DFT results

Ba₂BeF₂S₂ in Ibam, (110) surface plane; r2SCAN+rVV10; depth of the valence band maximum below the vacuum level in semilocal DFT: 3.70 eV; electron affinity (semilocal DFT): -0.13 eV
Mg2Al2Se5 in P-3m1; r2SCAN+rVV10; net magnetic moment μ: 0.00 Bohr magnetons per atom
Sc2WAl3 in P4332, (331) surface; r2SCAN meta-GGA; γ_surf: 1.78 J m-2
cesium aluminum tungstate in P3̄m1, start: r²SCAN; G₀W₀@r2SCAN; minimum direct G0W0 band gap (r2SCAN starting point): 7.52 eV; difference between the direct and fundamental band gaps (G0W0 from r2SCAN): 0.00 eV
Ir2Ga in Pbam; r2SCAN meta-GGA; formation energy from the elements: -0.27 eV per atom
intermetallic TiNiZn₂ in F4̄3m, (211) surface plane, no spin; r2SCAN meta-GGA; γ_surf: 1.94 J m-2
thallium bismuth sulfide in P6₃/mmc; r2SCAN meta-GGA; compression modulus: 45 GPa; vs measured: TlBiS2 (R-3m): bulk modulus = 37.65 GPa (powder, equation of state under pressure)
Ba2ZnWO6 in P-3m1; HSE06 hybrid DFT; theoretical band gap: 4.39 eV
manganese tin oxide (MnSn₂O₅) in Cmcm, (110) surface plane; r2SCAN meta-GGA; γ_surf: 0.84 J m-2
lead tin oxide (PbSn₄O₁₀) in P4₂/mnm; HSE06 hybrid DFT; theoretical minimum vertical gap between the valence and conduction bands: 2.14 eV
intermetallic PrTh₃Al₈ in Pmmn, H interstitial; r2SCAN meta-GGA (remark: 4f moments left out); interstitial hydrogen binding energy: 0.93 eV; relaxation volume of one H interstitial: 0.7 Å³; change in total magnetization of the cell upon insertion of one H atom: -1.01 Bohr magnetons
As₄Ga₄SZn in R3m, (112̄3) surface plane; r2SCAN meta-GGA (remark: may be polar); γ_surf: 0.84 J m-2